1. Se [C2/m, No. 12]: r²SCAN+rVV10 (remark: doubtful) density of states within about 0.2 eV of the Fermi level 0.121 states/eV per atom
2. Mn₄WVHf₂ [R3̄m, No. 166]: DFT-r2SCAN (remark: doubtful) density of states within about 0.2 eV of the Fermi level 0.438 states/eV per atom, spin polarisation near the Fermi level -57.43 %, largest spin moment on one atom 0.988 μB
3. VTiN₂ [Pmm2, No. 25], (010) plane strained biaxially by +2%, remaining dimensions unchanged: DFT-PBEsol density of states within about 0.2 eV of the Fermi level 0.827 states/eV per atom, mean Fermi velocity 2.030 10⁵ m/s, energy relative to the unstrained cell 16.51 meV/atom, mean in-plane stress, positive in tension 14.99 GPa
4. ordered Ta₀.₅Nb₀.₅P [C2/m, No. 12]: DFT (LDA) density of states within about 0.2 eV of the Fermi level 0.599 states/eV per atom
5. NaCl-type HfC: DFT-PBE density of states within about 0.2 eV of the Fermi level 0.140 states/eV per atom, shear modulus (Hill average) 184.1 GPa, Young's modulus (Hill average) 440.6 GPa, elastic constant C11 512.3 GPa, elastic constant C12 107.2 GPa, elastic constant C44 172.6 GPa [experiment: shear modulus = 179 GPa (ceramic, 298 K, self-bonded sintered compact), Young's modulus = 410 GPa (ceramic), C11 = 500 GPa (B1 NaCl, 298 K), C12 = 114 GPa (B1 NaCl, 298 K), C44 = 180 GPa]
6. ReWS₃Te [P3m1, No. 156]: DFT (LDA) density of states within about 0.2 eV of the Fermi level 0.365 states/eV per atom
7. Ga [I4̄3d, No. 220]: DFT-PBEsol density of states within about 0.2 eV of the Fermi level 0.402 states/eV per atom
8. Sn₂CuAuNi₄ [Amm2, No. 38], -1% axial strain in the [100] direction: DFT-PBE density of states within about 0.2 eV of the Fermi level 0.574 states/eV per atom
9. MnPtGa [P63/mmc], -1.6% biaxial strain in the (0001) plane: DFT-PBE density of states within about 0.2 eV of the Fermi level 0.527 states/eV per atom, spin polarisation near the Fermi level -36.92 %, largest spin moment on one atom 3.166 μB
10. WNbS₃Te [P3m1, No. 156], biaxially strained by +3% in the (0001) plane: DFT (LDA) density of states within about 0.2 eV of the Fermi level 0.758 states/eV per atom
11. TiW [Pm-3m]: DFT-PBE density of states within about 0.2 eV of the Fermi level 1.677 states/eV per atom, mean Fermi velocity 4.443 10⁵ m/s
12. Zr3Mo3Bi2 [R32], -1% biaxial strain in the (0001) plane: r²SCAN+SOC (remark: doubtful) density of states within about 0.2 eV of the Fermi level 0.504 states/eV per atom